Simulation summary

compound; symmetry; system; functional; remark; result; experiment
BaSr2CaMg4Co4Cd8; I4/mmm; -; r²SCAN; -; mean atomic volume 24.3 A^3/atom; -
Hf1 O6 Pt1 Sr2; Fm-3m; -; DD-RSH-CAM; -; "absorption edge at α = 10 μm⁻¹ 6.085 eV; reflectivity R(λ = 589 nm) 11.66 %; RI at 589 nm 2.037; extinction coefficient κ (λ = 589 nm) 0.000; RI at 193 nm 2.502; extinction coefficient κ (λ = 193 nm) 0.259"; -
L21 TiFe2Ga; -; -; AM05; -; total magnetic moment per atom 0.23 Bohr magnetons per atom; -
K2Li3Br5; C2/m; -; PBEsol; -; E_f -1.73 eV atom⁻¹; -
Ga1 Pt1 Zn2; P63/mmc; -; LDA; doubtful: it includes the strain energy of another functional's geometry; E_f -0.40 eV atom⁻¹; -
Ti2NbS3Te3; P3m1; -; HSE06+D3(BJ); -; calculated bandgap energy 0.00 eV; -
Ag4Hg2SiGeSe4Te4; C2; -; r²SCAN; -; electron effective mass m* 0.06 m_0; -
Co1 Ge1 Mn1; P63/mmc; -0.75% [11-20] uniaxial strain; HSE06; doubtful; "energy relative to the unstrained structure 0.412 meV atom⁻¹; uniaxial normal stress (compression negative) -1.418 GPa"; -
C4H12Si; Pnma; at 8 gigapascals; HSE06+D3; -; "a-axis lattice constant 11.54 Å; b-axis length 6.901 Å; lattice constant c 5.574 Å; crystallographic density D_x 1.321 g/cm^3; average nearest-neighbor distance 1.127 Å; minimum distance from C to its nearest neighbors 1.081 Å"; C4H12Si (Pnma): a = 13.131, b = 8.198, c = 6.329 Å (single crystal, 100 K, single-crystal X-ray diffraction, on the paper's own axes)
Cd2 Hg4 Se3 Te3; P3m1; -; PBEsol; -; mean atomic volume 31.5 A^3/atom; -
Al5 Co2 Pt2 Rh1; P4/mmm; -; TM; -; mean atomic volume 12.9 A^3/atom; -
MnGe2; I4/mmm; -; PBEsol; -; "a-axis lattice constant 3.201 Å; lattice constant c 7.863 Å; crystallographic density D_x 8.254 g/cm^3; average nearest-neighbor distance 2.530 Å"; -
Ag1 Cl2 F4 Fr1 Sn1; C2; ε_biax = +0.8% in the (001) plane; PET-MAD-S 1.6 (machine-learned potential); -; mean atomic volume 25.4 A^3/atom; -
Cr6 O1; P-31m; -; HSE06; -; mean atomic volume 10.5 A^3/atom; -
As1 Bi1 La2; R-3m; -; SG4; -; average DOS within approximately ±0.4 eV of the Fermi level 0.236 states/eV per atom; -
moschelite (HgI); -; at 0.5 gigapascals; HSE06+D3(BJ); -; calculated smallest valence-to-conduction band gap at the same k-point 2.551 eV; -